| Formula | Symmetry | Theory | Result | lab value |
|---|---|---|---|---|
| HfPd14In | No. 123 | r2SCAN | E_f -0.36 eV atom⁻¹ | - |
| HfBr4 | No. 13 | r2SCAN+rVV10 | calculated smallest same-k valence-to-conduction gap with SOC 3.43 eV | - |
| WNi2Rh2 | No. 12 | r2SCAN | W 5d orbital occupancy per atom 4.9; DOS-weighted average of E − E_F over occupied W 5d states -3.36 eV; Ni 3d orbital occupancy per atom 8.8; DOS-weighted average of E − E_F over occupied Ni 3d states -2.05 eV; Rh 4d orbital occupancy per atom 8.2; DOS-weighted average of E − E_F over occupied Rh 4d states -3.24 eV | - |
| TaVW2S8 | Pmm2 | r2SCAN+rVV10 | V/N 18.3 Å3/atom | - |
| C15H13N3O5SZn | No. 2 | r2SCAN+rVV10 | E_f -0.33 eV atom⁻¹ | - |
| BaTb2NiO5 | No. 71 | r2SCAN+U | splitting between the top valence band and the next same-spin band 0.33 eV | - |
| Y3AuS | No. 62 | r2SCAN+rVV10 | V/N 24.8 Å3/atom | - |
| Cs3TiF8 | Cmcm | r2SCAN shifted to the HSE06 gap | index of refraction for a-polarized light (589 nm) 1.48; n (E ∥ b, λ = 589 nm) 1.59; refractive index along the c axis at 589 nm 1.49 | - |
| AsTeS3 | No. 14 | HSE06 | calculated E_g 0.44 eV | - |
| TiRh4Al3 | No. 123 | r2SCAN | bare intraband plasma frequency ħω_p 3.99 eV; lowest plasmon energy 19.44 eV; fraction of incident sunlight absorbed by an opaque specimen 53 %; daylight transmittance of a 10 nm film 28 %; bandwidth of hyperbolic dispersion 0.00 eV; mean imaginary part of the interband dielectric function from 800 to 2500 nm 17 | - |
| Mg3MnCo8 | No. 160 | r2SCAN | site-resolved magnetic moment (Mn) 3.83 μ_B | - |
| NaLiOsCl6 | No. 163 | r2SCAN | cohesive energy per atom with spin-orbit coupling (SOC) 3.28 eV atom⁻¹ | - |
| MgPd5Bi | No. 123 | r2SCAN | small-sphere absorption in water over the 400–700 nm range 16 μm²/μm³; small-sphere absorption in water over the 700–1350 nm range 4.1 μm²/μm³ | - |
| ScMgAl4 | No. 216 | r2SCAN | bare intraband plasma frequency ħω_p 5.32 eV; lowest plasmon energy 14.62 eV; Q_LSP (−ε′/ε″) at 633 nm 0.42; fraction of incident sunlight absorbed by an opaque specimen 31 %; daylight transmittance of a 10 nm film 19 %; mean imaginary part of the interband dielectric function from 800 to 2500 nm 54 | - |
| C6H18Cl4MnN2 | No. 14 | r2SCAN+rVV10 | m_h* along c 8.6 m0; hole effective mass along [010] 11 m0 | - |
| beta-HBO2 | - | r2SCAN+rVV10 | V/N 8.4 Å3/atom | volume = 8.79 Å³/atom (183 K, diffraction) |